In the lab, ScIr (Pm-3m) shows a volume of 16.48 Å³/atom (diffraction). PET-OMAD-S (machine-learned potential) gives B2 ScIr (space group Pm-3m, cubic) a volume of 16.2 Å³/atom.
SevenNet-0 (machine-learned potential) gives InGa3NAs3 (space group Pm) (+1% biaxial strain in the (010) plane) a volume of 22.0 Å³/atom.
HSE06 gives AuInTe2 (space group P1) (-1.6% biaxial strain in the (001) plane) a volume of 32.6 Å³/atom.
r²SCAN predicts that Ca6SnSe2S6 (space group Fm-3m, cubic) has a volume of 25.2 Å³/atom.
PET-MAD-S 1.6 (machine-learned potential) predicts that InGa2P3 (space group I-4m2, tetragonal) has a volume of 22.0 Å³/atom.
optB88-vdW gives ZrHfSn (space group P4/nmm, tetragonal) a volume of 22.7 Å³/atom.
When unstrained CaSiO3 (P-1) is measured, the volume is 13.23 Å³/atom (diffraction). MACE-MPA-0+D3(BJ) (machine-learned potential) gives cubic CaSiO3 perovskite (space group Pm-3m) (-1% uniaxial strain along [001]) a volume of 9.1 Å³/atom.
When AgInO2 (R-3m) is measured, the volume is 14.63 Å³/atom (diffraction). optB86b-vdW gives delafossite AgInO2 a volume of 14.9 Å³/atom.
r2SCAN+SOC predicts that BaSrCu2Si2 (space group P-3m1, trigonal) has a volume of 23.8 Å³/atom.
As measured, SiO2 (P1) has a volume of 14.74 Å³/atom (diffraction). r²SCAN predicts that SiO2 (space group P1, triclinic) has a volume of 17.0 Å³/atom.
PBE0 gives K2SCl4 (space group I4/mmm) a volume of 30.4 Å³/atom.
PBEsol predicts that SrZrPd2 (space group P4/mmm, tetragonal) (-1.5% (001) biaxial strain) (remark: doubtful: the k-mesh, or the interpolation on it, may be too coarse) has a volume of 21.1 Å³/atom.
PBEsol predicts that CaZnGa2Al (space group I-4m2, tetragonal) (+3% (001) biaxial strain) has a volume of 19.6 Å³/atom.
PBEsol predicts that LiIrSe2 (space group R-3m, rhombohedral) (+1.5% (11-20) biaxial strain) has a volume of 18.6 Å³/atom.
LDA gives K3InBr4 (space group I4/mmm, tetragonal) (+1.2% (001) biaxial strain) a volume of 33.3 Å³/atom.
AM05 predicts that Sr3InO (space group Pm-3m, cubic) (+2% (001) biaxial strain) has a volume of 28.0 Å³/atom.
MACE-MPA-0 (machine-learned potential) gives ZnAl (space group R-3m, rhombohedral) a volume of 15.9 Å³/atom.
r²SCAN gives NbV2Fe3Ir3Ni3 (space group P-1) (remark: doubtful) a volume of 12.8 Å³/atom.
r2SCAN-L predicts that ScZn2Al3 (space group P6/mmm) has a volume of 17.0 Å³/atom.
PBEsol+D3(BJ) gives Ba2AuSb (space group Fm-3m) a volume of 31.8 Å³/atom.
rMS-RPBEl gives Hf2As (space group I4/mmm) a volume of 19.3 Å³/atom.
N12 predicts that Cs2RbK3At6 (space group Cm, monoclinic) has a volume of 54.5 Å³/atom.
In experiments on LaSF (P4/nmm), the volume is 19.09 Å³/atom (diffraction). PBEsol gives LaSF (space group R-3m, rhombohedral) a volume of 22.5 Å³/atom.
optPBE-vdW predicts that Hf5Pt3 (space group P-4m2) (+3% uniaxial strain along [001]) has a volume of 19.3 Å³/atom.
Experimentally, unstrained Sn (I41/amd) has a volume of 27.06 Å³/atom (298 K, diffraction). OFR2 predicts that beta-Sn (+1.6% (100) biaxial strain) has a volume of 27.3 Å³/atom.
In experiments on SrCuSF (P4/nmm), the volume is 16.94 Å³/atom (diffraction). r²SCAN predicts that SrCuSF (space group P4/nmm, tetragonal) has a volume of 16.8 Å³/atom.
Experimentally, BaSn2 (P-3m1) has a volume of 34.65 Å³/atom (293 K, diffraction). PBEsol+D3(BJ) predicts that BaSn2 (space group Fd-3m, cubic) has a volume of 29.1 Å³/atom.
When unstrained MgAl2O4 (Fd-3m) is measured, the volume is 9.87 Å³/atom (diffraction). r²SCAN predicts that calcium titanate-type MgAl2O4 (uniaxial strain ε = +1.5% along [100]) has a volume of 8.6 Å³/atom.
PBEsol predicts that β′-TiNi2Al has a volume of 12.4 Å³/atom.
HSE06 predicts that ZrMoSn2S8 (space group C2/m, monoclinic) has a volume of 23.2 Å³/atom.
PBEsol predicts that LaPdSi (space group P-6m2) has a volume of 21.8 Å³/atom.
OFR2 gives V4InSnC2 (space group P-6m2, hexagonal) a volume of 13.2 Å³/atom.